Computed values

Pb3Sn2Se2Te3 (space group R3m) by DFT (PBEsol) => ΔE_f -0.40 eV per atom
In2Ga2Sb3As (space group P3m1) by PET-MAD-S 1.6 (machine-learned potential) (remark: without LO-TO splitting) => maximum zone-center phonon frequency (no LO-TO splitting) 222 cm⁻¹
A15 V3Au by DFT (PBEsol) => cell volume per atom 13.9 Å³/atom; vs measured: V3Au (Pm-3m): volume = 15.57 Å³/atom (diffraction)
BeHgGeTe4 (space group I-4) by DFT (PBEsol) => ΔE_f -0.13 eV per atom
rhombohedral ordered Al0.6Ga0.4As (space group #160) by MACE-MPA-0 (machine-learned potential) => min. optical phonon freq. at Γ (imag. as negative) 43.35 cm⁻¹
rhombohedral ordered MoGe0.5Sn0.5 (space group #166) by HSE06 hybrid DFT (remark: without LO-TO splitting) => maximum zone-center phonon frequency (no LO-TO splitting) 352 cm⁻¹
CrMo3Ru2 (space group R-3m), -1.2% biaxial strain in the (11-20) plane by r2SCAN meta-GGA => lattice parameter c 11.79 Å, density 10.41 g/cm3, mean nearest-neighbor separation 2.571 Å, shortest Cr–neighbor distance in the first coordination shell 2.435 Å, d_max from Cr to its first coordination shell 2.450 Å, out-of-plane strain normal to (11-20) 1.043 %
Cs2Ag2ThS4 (space group C2/m) by DFT (PBEsol) => min. optical phonon freq. at Γ (imag. as negative) 44.43 cm⁻¹, mean high-frequency relative permittivity 5.746, isotropically averaged refractive index n(λ → ∞) 2.397